Computed values

PbSi3C2Ge2 (P3m1)
functional: DFT-LDA
formation energy: 0.2 eV atom⁻¹

ordered GeS0.5Se0.5 (P2_1/m)
functional: rev-vdW-DF2
harmonic mean of the directional hole effective masses: 0.480 m_e

CuMg3Cl8, 2D sheet, +1.6% equibiaxial in-plane strain
functional: DFT (PBEsol)
workfunction: 7.1 eV

Cs2SeBr6 (Fm-3m), -2.4% uniaxial strain along [111]
functional: PBE+D3
cell volume per atom: 36 Å³/atom

InSc6YN8 (Pm)
functional: LAK
calculated VBM–CBM gap: 0.8 eV

Ga3Al2N3As2 (R3m)
functional: rev-vdW-DF2
calculated VBM–CBM gap: 0.0 eV

NbRuPb2O6 (P4/mmm)
functional: SevenNet-l3i5 (machine-learned potential)
cell volume per atom: 13 Å³/atom

Ta2O5 (Pmmn), +2.25% equibiaxial strain in (010)
functional: CHGNet 0.3.0 (machine-learned potential)
strain-induced change in total energy: 10.96 meV per atom
average in-plane stress (tensile positive): 4.880 GPa

W3HfO8 (Immm)
functional: DFT (PBE)
formation energy: -2.2 eV atom⁻¹

AlB5N6 (P-62m)
functional: GFN1-xTB (tight binding)
remark: doubtful
electron effective mass: 1.22 m_e

GeSi2O6 (C222), +1% uniaxial strain along [010]
functional: PBE0@PBE
calculated minimum direct band gap: 7.359 eV

MgZn3O4 (R-3m)
functional: SevenNet-l3i5 (machine-learned potential)
cell volume per atom: 10 Å³/atom

TiNaNI (R3m)
functional: PET-OMat-S (machine-learned potential)
cell volume per atom: 19 Å³/atom

Zr2PbBaO6 (Pmm2), +2% equibiaxial strain in (001)
functional: PET-MAD-S 1.6 (machine-learned potential)
cell volume per atom: 15 Å³/atom

Al6P5As (P3m1), -1% equibiaxial strain in (0001)
functional: CHGNet 0.3.0 (machine-learned potential)
strain-induced change in total energy: 0.959 meV per atom
average in-plane stress (tensile positive): -0.662 GPa

HfSiO4 (P-3m1), at 1 gigapascals
functional: DFT (PBE)
cell volume per atom: 22 Å³/atom
observed: HfSiO4 (I41/amd) at ambient pressure: volume 10.73 Å³/atom (diffraction)

MoSe2, sheet
functional: DFT-LDA
VBM depth below vacuum: 5.6 eV

WNbS3Se (P3m1), +1% equibiaxial strain in (0001)
functional: GFN1-xTB (tight binding)
DOS within ~0.2 eV of EF: 0.760 states/eV per atom
strain-induced change in total energy: 1.963 meV per atom
average in-plane stress (tensile positive): 1.672 GPa

TaNb3N4 (Imm2)
functional: DFT-LDA
remark: doubtful: it includes the strain energy of another functional's geometry
formation energy: -1.6 eV atom⁻¹

MoTiN (I4_1md), +1.6% equibiaxial strain in (001)
functional: DFT (PBE)
cell volume per atom: 12 Å³/atom

CdAl2Se2Te2 (C2), +3% biaxial strain in the (001) plane, other dimensions held
functional: PW91
electron effective mass: 0.18 m_e

Mg3CdZn2S6 (Pm)
functional: mBJ
harmonic mean of the directional hole effective masses: 0.848 m_e

BiSb3SeTe5 (Imm2)
functional: DFT (PBEsol)
maximum distance from Bi to its first-shell neighbors: 3.154 Å

VGaLi2O4 (C2/m)
functional: DFT (PBEsol)
calculated density: 4.666 g/cm^3
average nearest-neighbour interatomic distance: 2.021 Å
a-axis length: 9.740 Å
b: 2.866 Å
c-axis length: 5.131 Å
∠(a, c) of the conventional cell: 99.39 deg

Al3Ag (Cmmm)
functional: PET-OMat-S (machine-learned potential)
cell volume per atom: 17 Å³/atom

NiRu (R-3m), biaxially strained by +1.5% in the (0001) plane, cell otherwise fixed
functional: PET-MAD-S 1.6 (machine-learned potential)
strain-induced change in total energy: 10.36 meV per atom
average in-plane stress (tensile positive): 8.778 GPa

ordered W0.5Mo0.5Sb (P-6m2), +0.8% equibiaxial strain in (10-10)
functional: DFT (PBE)
c-axis length: 7.313 Å
calculated density: 10.77 g/cm^3
average nearest-neighbour interatomic distance: 2.749 Å
shortest center-to-vertex distance in the Sb coordination polyhedron: 2.748 Å
maximum distance from Sb to its first-shell neighbors: 2.759 Å
ε⊥ (normal to the (10-10) plane): -0.892 %

BeZnS2 (P3m1)
functional: DFT (PBE)
formation energy: -0.9 eV atom⁻¹

Ni3Co (I4/mmm), +3% [001] uniaxial strain, lateral dimensions fixed
functional: DFT (PBEsol)
average nearest-neighbour interatomic distance: 2.446 Å
shortest center-to-vertex distance in the Co coordination polyhedron: 2.446 Å
maximum distance from Co to its first-shell neighbors: 2.493 Å

Nb2ZrN3 (P-3m1), at 8 gigapascals
functional: PET-MAD-S 1.6 (machine-learned potential)
cell volume per atom: 11 Å³/atom

Ru2ScY4Mg (R-3m)
functional: PET-OMat-S (machine-learned potential)
cell volume per atom: 23 Å³/atom

ordered Mg0.5Zn0.5O (P3m1), +1% equibiaxial strain in (0001)
functional: LAK
calculated minimum direct band gap: 2.433 eV
observed: Mg0.5Zn0.5O (alloy, P63mc): band gap 4.5 eV (film)